First-principles data

Within r2SCAN meta-GGA, Na2GeO2(OH)2·5H2O (P2_1, monoclinic) is found to have a non-SOC r2SCAN band gap of 4.92 eV.
Experimentally, CaZn2N2 (P-3m1) has a band gap of 1.9 eV (crystalline CaZn2N2, powder, 300 K, optical absorption). Within r2SCAN meta-GGA, calcium zinc nitride (CaZn2N2) (P-3m1, trigonal) is found to have a non-SOC r2SCAN band gap of 1.13 eV.
rubidium cerium oxide (Rb4CeO4) (P-1, triclinic) was studied in r2SCAN meta-GGA, where its non-SOC r2SCAN band gap equals 2.30 eV.
Within r2SCAN meta-GGA, lanthanum magnesium indium telluride (LaMgInTe3) (Cmcm, orthorhombic) is found to have a non-SOC r2SCAN band gap of 1.53 eV.